When AlGeSe<sub>3</sub> (P-31m) is calculated with DD-r2SCANH with spin-orbit coupling, the offset of the lowest direct gap above the band gap computed with DD-r²SCANH is 0.33 eV.

When Ga<sub>2</sub>RuSc(001) (P2<sub>1</sub>/m) is calculated with r2SCAN, the surface energy per unit area is 1.2 J m⁻².

We ran r2SCAN on Ag<sub>40</sub>Au<sub>15</sub>Ni (P1) and found that its net magnetization is 0.0 Bohr magnetons per atom.

We ran r2SCAN+rVV10 on TlVO3 (Pbcm) and found that its separation between the STH level and the top of the valence band is 1.93 eV and its energy gain upon hole self-trapping is 0.745 eV.

We ran r2SCAN on a dilute Si solute in AlCNb<sub>3</sub> (Cmcm) and found that its enthalpy of solution of Si is -1.62 eV, its heat of solution of silicon at its solubility limit is 0.11 eV and its misfit volume of Si is -3.7 Å3.

When τ-B<sub>6</sub>Hf<sub>2</sub>Ni<sub>21</sub> is calculated with r2SCAN, the average volume per atom is 10 Å3/atom.

When Al<sub>3</sub>OY<sub>6</sub> (Cmc2<sub>1</sub>) is calculated with r2SCAN+rVV10, the incompressibility is 60 GPa.

We ran the study of doping limits (r2SCAN+rVV10, against HSE06's band edges) on BaAs2S4 (P21/c) and found that its n-type dopability limit below the conduction-band minimum (CBM) is 0.84 eV, its lowest Fermi level attainable by p-type doping, referenced to the VBM is 0.26 eV and its lower of the n-type and p-type doping limits is 0.26 eV.

When Bi<sub>8</sub>Lu<sub>7</sub>O<sub>32</sub>Sc (I222) is calculated with B3LYP, the net magnetization is 0.0 Bohr magnetons per atom.

We ran r2SCAN on Al<sub>8</sub>BiCd<sub>8</sub>Sb<sub>7</sub>Te<sub>8</sub>(13-4) (P1) and found that its surface energy per unit area is 0.4 J m⁻².

When La<sub>2</sub>O<sub>24</sub>P<sub>4</sub>SSeTa<sub>2</sub> (P1) is calculated with HSE06, the E<sub>form</sub> is -2.4 eV/atom.

When O<sub>5</sub>TiV<sub>2</sub> (C2/c) is calculated with r2SCAN+U, the calculated band gap E<sub>g</sub> is 0.6 eV.

When T′-La<sub>2</sub>O<sub>4</sub>Pd (I4/mmm) is calculated with r2SCAN+rVV10, the average volume per atom is 15 Å3/atom. Experiment gives La2O4Pd (I4/mmm) a volume of 14.82 Å³/atom (diffraction).

When Ce3GeO8 (I-42m) is calculated with HSE06, the calculated minimum direct band gap is 3.41 eV.

We ran r2SCAN on AlCa<sub>2</sub>O<sub>5</sub>V (Ima2) and found that its average volume per atom is 12 Å3/atom.

We ran r2SCAN on B<sub>16</sub>Co<sub>15</sub>Ge (Cm) and found that its rigidity modulus is 137 GPa and its elastic modulus is 357 GPa.

When Cr<sub>5</sub>CsS<sub>8</sub> (C2/m) is calculated with r2SCAN, the maximum local magnetic moment is 2.75 μB, the μ<sub>0M</sub> is 0.00 T and the lowest energy among non-FM spin configurations, referenced to FM is -13 meV per magnetic atom.

We ran r2SCAN on AgMg2AlS4 (Pmn21) and found that its ion-clamped dielectric constant (r²SCAN) is 4.42.

We ran r2SCAN on AlPtZr<sub>4</sub>(111) (I422) and found that its surface energy per unit area is 1.9 J m⁻².

We ran r2SCAN on N<sub>2</sub>SnTh<sub>2</sub>(105) (I4/mmm) and found that its surface energy per unit area is 0.8 J m⁻².

When AsInSeZn (R3m) (start: HSE06) is calculated with G0W0@HSE06, the minimum direct energy gap E<sub>g</sub> from HSE06-based G₀W₀ is 1.39 eV and the minimum direct gap minus fundamental gap (G0W0 on HSE06) is 0.00 eV.

When Nb<sub>3</sub>Sc<sub>2</sub>Si<sub>3</sub> (Amm2) is calculated with r2SCAN, the net magnetization is 0.0 Bohr magnetons per atom.

When Ag<sub>3</sub>Cl<sub>6</sub>Sc (R-3) is calculated with HSE06, the calculated band gap E<sub>g</sub> is 4.3 eV.

When a neutral Zr vacancy in Zr3Te2S4 (P-3m1) (Zr-rich) is calculated with r2SCAN, the defect formation energy is 4.9 eV.

We ran HSE06 with spin-orbit coupling on SbSiTe3 (R-3) and found that its calculated band gap E<sub>g</sub> is 0.7 eV. Experiment gives SbSiTe3 (R-3) a band gap of 0.6 eV (powder, optical absorption edge).

We ran first-order quasi-harmonic phonons in HSE06 (with r2SCAN's k-mesh correction) on Al<sub>2</sub>GeN<sub>4</sub>Zn (I-42m) and found that its mean atomic volume at room temperature from the HSE06 hybrid functional with lattice vibrations included is 10.94 Å3/atom and its proportion of the positive thermal expansion contribution cancelled by negative-Grüneisen phonons at room temperature in HSE06 is 2 %.

When the (201) surface of V6AuAl (Pm-3) is calculated with r2SCAN, the electron work function is 4.3 eV.

We ran r2SCAN+rVV10 on BeSnP2 (I-42d) and found that its density is 4.00 g cm⁻³, its energy relative to the most stable decomposition products is 0 meV atom⁻¹ and its cohesive energy is 3.91 eV/atom.

We ran r2SCAN+rVV10 on O<sub>2</sub>Te<sub>4</sub>V<sub>3</sub> (C2/m) and found that its layer exfoliation energy is 14.8 meV/Å^2 and its exfoliation energy E<sub>exf</sub> (dispersion term omitted) is 1.95 meV/Å^2.

We ran r2SCAN+rVV10 on BF<sub>4</sub>In(102) (Pnma) (remark: perhaps lowered by a distortion) and found that its surface energy per unit area is 0.2 J m⁻².

We ran r2SCAN on Si<sub>2</sub>Sr<sub>3</sub> (P4<sub>3</sub>2<sub>1</sub>2) and found that its rigidity modulus is 23 GPa and its elastic modulus is 57 GPa.

We ran RPBE on Ga<sub>12</sub>Ho<sub>4</sub>Pd(100) (Im-3m) (remark: on the Ga side of (100), next to Ga and Ho) and found that its activation barrier E<sub>a</sub> for dissociating gaseous N<sub>2</sub> on the surface, calculated with the RPBE functional is 1.09 eV, its dissociation barrier of adsorbed N<sub>2</sub> (RPBE) is 1.38 eV, its E<sub>TS</sub> for N<sub>2</sub> dissociation in RPBE is 1.094 eV and its dissociative chemisorption energy of N<sub>2</sub> with fragments on neighbouring sites at the RPBE level is 0.10 eV.